DFT results

Crystal  Symmetry  Case  Method  Remark  Result  measured
C  R-3m  -  PBE+rVV10L  -  V/N 9.4 A^3/atom  C (Fd-3m): volume = 5.67 Å³/atom (303 K, diffraction)
monoclinic FeO6RuSc2  C2/m, monoclinic  -  SevenNet-l3i5 (machine-learned potential)  without LO-TO splitting  highest-frequency Γ mode without LO–TO splitting 712 cm^-1  -
rhombohedral CHf7N6  R-3m, rhombohedral  -  r2SCAN  -  computed electronic band gap 0.00 eV  -
cubic CuNi2Sn  Fm-3m, cubic  -  PBE  -  mass density 9.252 g/cm³; average nearest-neighbour interatomic distance 2.595 angstrom; lattice constant a 5.992 angstrom; ⟨d⟩ from the Cu site to its 8 NNs 2.595 angstrom  a = 5.934 Å (D0_3)
CoNiSi4  R-3m  +1.5% uniaxial strain along [0001]  PW91  -  N(E) within ~0.2 eV of EF 0.209 states/eV per atom; strain energy Es 2.093 meV/atom; uniaxial stress (tension positive) 3.227 GPa  -
cubic zinc sulphate (ZnSO4)  F-43m, cubic  -  PBEsol  -  V/N 19.7 A^3/atom  ZnSO4 (Pnma): volume = 11.55 Å³/atom (diffraction)
L12 TiAl3  Pm-3m  -  r2SCAN  -  E_form -0.42 eV atom⁻¹  TiAl3 (I4/mmm): formation enthalpy = -34 kcal/mol
monoclinic ordered CdS0.5Se0.5  C2/m, monoclinic  +1.5% biaxial strain in the (100) plane  PET-OMat-S (machine-learned potential)  -  strain energy Es 2.723 meV/atom; mean in-plane stress (negative in compression) 1.266 GPa  -